First-principles data

Q: What does PBE0 give for the (001) surface plane of Ga2Al2SiO8 [C2/m, No. 12] (7.5 Å thick film)?
A: The theoretical E_g (direct) is 4.000 eV.

Q: What does HSEsol give for the (11-20) surface plane of ordered Cd0.5Zn0.5Te [P3m1, No. 156] (9.0 Å thick film)?
A: The theoretical E_g (direct) is 2.452 eV.

Q: What does DFT-PBE give for the (11-20) surface plane of ordered CdS0.5Se0.5 [R3m, No. 160] (4.3 Å thick film)?
A: The theoretical E_g (direct) is 1.997 eV.

Q: What does DFT-PBE give for the (100) surface plane of ordered Ge0.25Si0.75 [C2, No. 5] (6.8 Å thick hydrogen-passivated film)?
A: The theoretical E_g (direct) is 1.070 eV.

Q: What does r2SCAN+D3(BJ) give for the (0001) surface of α-Ga2O3 [R-3c] (6.7 Å film)?
A: The theoretical E_g (direct) is 3.840 eV.
As measured, bulk Ga2O3 (α (corundum), R-3c) has a smallest direct gap of 5.3 eV.

Task: estimate the revPBE result for titanium disulfide [I-42d, No. 122].
Answer: theoretical E_g (direct) 1.785 eV

Task: estimate the PBE+D3 result for the (0001) surface plane of hexagonal sodium antimonide [P6_3/mmc, No. 194] (19.1 Å thick film).
Answer: theoretical E_g (direct) 0.610 eV
Experiment gives Na3Sb (hexagonal, P63/mmc) a band gap of 1.1 eV (n-type photocathode).

Task: estimate the DFT (LDA) result for an ultrathin sheet of ZrSSe [P-3m1, No. 164] (layer number N = 1).
Answer: theoretical E_g (direct) 1.140 eV

Task: estimate the r2SCAN+rVV10 result for scandium chloride [R-3, No. 148].
Answer: theoretical E_g (direct) 4.283 eV

Task: estimate the HSE06@PBE result for the (110) surface plane of sinoite (disilicon dinitride oxide) (18.7 Å thick film).
Answer: theoretical E_g (direct) 5.497 eV

Q: What does DFT (r2SCAN) give for the (100) surface plane of GeSi2 [Imm2, No. 44] (7.8 Å thick hydrogen-passivated film)?
A: The theoretical E_g (direct) is 1.430 eV.

Q: What does GLLB-SC give for bismuth tellurochloride [P6_3mc, No. 186]?
A: The theoretical E_g (direct) is 2.236 eV.
In the lab, it shows a band gap of 0.7 eV (polar hexagonal layered, optical spectroscopy).